Simulation summary

With PBEsol, we obtain for Fe2Pd3Ni3 in Pmmm a bulk modulus of 209 GPa. With LDA, we obtain for Al6N2P3Sb in Pm, No. 6 (remark: doubtful: it includes the strain energy of another functional's geometry) an energy of formation of -0.62 eV per atom. Calculations on B2 strontium sulfide (at a pressure of 3 GPa) with v2-sregTM yield a mean electron mass of 0.35 electron masses. Calculations on IrBO3 in R-3c, No. 167 with TM yield an energy of formation of -1.44 eV per atom. With GLLB-SC, we obtain for BeMg3S4 in I-42m, No. 121 a mean electron mass of 0.46 electron masses. Calculations on Ir2SnPb7 in Cm, No. 8 with r2SCAN-L yield a density of states within about 0.2 eV of the Fermi level of 0.427 states/eV per atom. Calculations on spinel cadmium gallate in Fd-3m, No. 227 (at a pressure of 4 GPa) with r²SCAN yield a volume of 11.3 Å³ per atom. Calculations on ReW3Se7Te in P3m1, No. 156 with PBEsol+SOC yield a density of states within about 0.4 eV of the Fermi level of 0.205 states/eV per atom. Calculations on CFN in I4mm, No. 107 with PET-MAD-S 1.6+D3(BJ) (machine-learned potential) yield an energy of formation of -0.15 eV per atom. With PBEsol, we obtain for L12 TiCo3 in Pm-3m, No. 221 a mean Fermi velocity of 2.269 10⁵ m/s and a largest spin moment on one atom of 0.907 μB. With PBEsol, we obtain for Ti2AuNiCu2In2 in P-4m2, No. 115 a density of states within about 0.2 eV of the Fermi level of 0.325 states/eV per atom, a shear modulus (Hill average) of 44.82 GPa, a Young's modulus (Hill average) of 122.0 GPa, an elastic constant C11 of 233.1 GPa, an elastic constant C12 of 68.13 GPa and an elastic constant C13 of 137.1 GPa. With r²SCAN, we obtain for Hf7NbC2N2 in Pmm2 a density of states within about 0.4 eV of the Fermi level of 0.420 states/eV per atom. Calculations on Sr2BiNbO6 in C2/m, No. 12 with PBEsol yield a transverse speed of sound in a polycrystal of 2.796 km/s and an elastic Debye temperature of 381.8 K. Calculations on Co2SSe in I-42d, No. 122 with r²SCAN yield a density of states within about 0.2 eV of the Fermi level of 1.054 states/eV per atom. With MACE-MPA-0 (machine-learned potential), we obtain for MgPd4O8 in R-3m, No. 166 a volume of 13.0 Å³ per atom. Calculations on Co5Ga3 in Cmmm, No. 65 with BLYP yield a net moment of 0.55 μB per atom. Calculations on Fe4PtPd3 in P4/mmm, No. 123 with PBEsol+DMFT yield a largest lasting moment of a d shell in the paramagnet of 2.792 μB and a largest instantaneous moment of a d shell of 2.932 μB. With r²SCAN, we obtain for ScSeS in P-1 a volume of 21.4 Å³ per atom. Calculations on YIn2BiTe4 in P2/m, No. 10 with PBEsol yield a theoretical band gap of 0.00 eV. Calculations on Ga2O3 in C2/m with r²SCAN yield a volume of 11.1 Å³ per atom. With HSE03, we obtain for Sc4Ag2CuAl in R-3m, No. 166 a theoretical band gap of 0.00 eV. With LDA, we obtain for La4AlSiNO8 in P21/c, No. 14 (remark: doubtful: it includes the strain energy of another functional's geometry) an energy of formation of -3.48 eV per atom. With PBEsol, we obtain for a nanosheet of magnesium dodecaboride a work function of 5.81 eV. With HSE06, we obtain for AuPF6 in C2/c a theoretical smallest direct gap of 4.319 eV. With rVV10, we obtain for C4H5NO3 in P212121, No. 19 (at a pressure of 1 GPa) a volume of 8.5 Å³ per atom. In experiments on C4H5NO3 (P212121) at ambient pressure, the volume is 9.41 Å³/atom (133 K, diffraction). Calculations on Ta2MnPt9 in P4/mmm, No. 123 with SevenNet-l3i5 (machine-learned potential) yield a bulk modulus of 228 GPa. Calculations on AgNaAl2Te4 in I-4, No. 82 (lattice fixed to that of AgCuAl2Te4) with PBEsol yield a mean distance to the nearest neighbour of 2.600 Å and a mean distance from the Na site to its 4 nearest neighbours of 2.791 Å. Calculations on AuSnBi in Cm, No. 8 (lattice fixed to that of InSnBi) with PBEsol yield a mean distance to the nearest neighbour of 2.790 Å and a mean distance from the Au site to its 6 nearest neighbours of 2.806 Å. Calculations on C14H16N2O6 in P-1, No. 2 with rVV10 (remark: without LO-TO splitting) yield a top optical phonon of 3515 cm⁻¹. With r²SCAN, we obtain for MnFe8Co2Ni in Pmm2, No. 25 (lattice fixed to that of MnFe8Pt2Ni) a density of states within about 0.4 eV of the Fermi level of 0.848 states/eV per atom, a spin polarisation near the Fermi level of -64.92 % and a largest spin moment on one atom of 3.409 μB. Calculations on barium sulfide in P63/mmc, No. 194 (+4.5% [0001]/[11-20] shear strain) with HSE06 yield a theoretical smallest direct gap of 3.165 eV, an energy relative to the unstrained cell of 4.785 meV/atom and a shear stress of 1.050 GPa. Experimentally, unstrained BaS (phase not stated) has a smallest direct gap of 3.94 eV (2 K, at X). Calculations on Cr3Fe5 in Cmmm, No. 65 with LDA (remark: doubtful) yield an energy of formation of 0.00 eV per atom.